Q: What does PET-OMat-S (machine-learned potential) give for Al3PAs2 (space group Imm2)?
A: The Debye temperature ΘD from the average sound velocity is 420.4 K.

Task: estimate the PBE result for AlGaO₃ (space group R3c) (-3% isotropic strain within the (0001) plane) (remark: doubtful).
Answer: lattice strain Δd/d0 of the (0001) planes 1.850 %

Task: estimate the GFN1-xTB (tight binding) result for Ga3ScO6 (space group R32).
Answer: S-wave velocity of the polycrystalline material 2.531 km s⁻¹ and Debye temperature ΘD from the average sound velocity 392.7 K

Task: estimate the rev-vdW-DF2 result for AlBN₂ (space group Amm2) (at 3 gigapascals) (remark: doubtful).
Answer: me* 0.67 m0

Q: What does PBE give for BaNiO₆SbSr (space group F4̄3m) (remark: doubtful: it includes the strain energy of another functional's geometry)?
A: The heat of formation is -1.8 eV/atom.

Q: What does PBE give for Au₂BaO₄Pb (space group C2/m) (+1.5% isotropic strain within the (001) plane)?
A: The V/N is 21 Å³ per atom.

Task: estimate the PET-MAD-S 1.6 (machine-learned potential) result for CsCl-type cesium bromide (at 1.5 gigapascals) (remark: without LO-TO splitting).
Answer: highest Γ-point phonon frequency 88 1/cm
In experiments on CsBr (Pm-3m) at ambient pressure, the highest zone-centre phonon is 76.39 cm⁻¹ (measured phonon dispersion).

Q: What does PET-OMAD-S+D3(BJ) (machine-learned potential) give for Cd₂Te₃Zn (space group I4̄m2) (-3% [001] uniaxial strain) (remark: without LO-TO splitting)?
A: The highest Γ-point phonon frequency is 186 1/cm.

Task: estimate the PBEsol result for AlN₄Sc₃ (space group Pmmm) (+1.5% isotropic strain within the (100) plane).
Answer: energy difference ΔE with respect to the unstrained lattice 7.023 meV/atom and ⟨σ∥⟩ (tension positive) 7.247 GPa

Task: estimate the r2SCAN result for β-silicon nitride (at 3 gigapascals).
Answer: me* 0.49 m0
Experimentally, Si3N4 (amorphous) has an electron mass of 0.5 m_e (film, approximate value).

Task: estimate the PBE result for ZrTiO4 (space group Pmmm) (-1% uniaxial strain along [001]) (remark: doubtful).
Answer: me* 0.97 m0

Q: What does PBEsol give for O₄SiW (space group Cmmm)?
A: The lowest optical-branch frequency at the BZ center (negative for an imaginary mode) is 134.6 1/cm.

Q: What does r2SCAN give for Pb₂SeTe (space group P4/mmm) (+1.5% [110] uniaxial strain)?
A: The hole conductivity effective mass (directional harmonic mean) is 0.118 m0, the energy difference ΔE with respect to the unstrained lattice is 2.458 meV/atom and the σ (uniaxial, tension positive) is 1.614 GPa.

Q: What does GW (G0W0 from PBE) give for Ba₂F₃H₃Na₂ (space group P4̄m2)?
A: The calculated smallest direct gap is 5.743 eV.

Task: estimate the PBE+D3 result for tricopper arsenide (Cu₃As) (space group Pm3̄m) (remark: doubtful).
Answer: compression modulus 146 GPa

Task: estimate the PET-OMat-S (machine-learned potential) result for GaN₂Y (space group Pmc2₁) (remark: without LO-TO splitting).
Answer: highest Γ-point phonon frequency 625 1/cm

Task: estimate the HSE06@PBE result for Li8PbO6 (space group R-3) (at 2.5 GPa).
Answer: calculated band gap 4.2 eV

Q: What does PET-OMat-S (machine-learned potential) give for GeNi₂Pt₂Si₃ (space group Pm) (+1.6% isotropic strain within the (100) plane)?
A: The energy difference ΔE with respect to the unstrained lattice is 3.621 meV/atom and the ⟨σ∥⟩ (tension positive) is 2.450 GPa.

Q: What does PBEsol give for BInN₄Sc₂ (space group Cm)?
A: The me* is 0.19 m0.

Q: What does PBE+D3(BJ) give for As (space group Cmce) (at 1 GPa)?
A: The V/N is 21 Å³ per atom.
As measured, As (Cmce) at ambient pressure has a volume of 22.13 Å³/atom (diffraction).

Task: estimate the PBEsol result for KLaO₆Sn₂ (space group P4/mmm).
Answer: me* 0.21 m0

Q: What does SevenNet-0 (machine-learned potential) give for Li2CaTa2O7 (space group I4/mmm)?
A: The V/N is 12 Å³ per atom.

Q: What does r2SCAN give for Hf₂O₈ScTa (space group I4̄)?
A: The hole conductivity effective mass (directional harmonic mean) is 1.754 m0.

Q: What does MACE-MPA-0 (machine-learned potential) give for La2YLuO6 (space group P3m1) (at 3 GPa)?
A: The V/N is 15 Å³ per atom.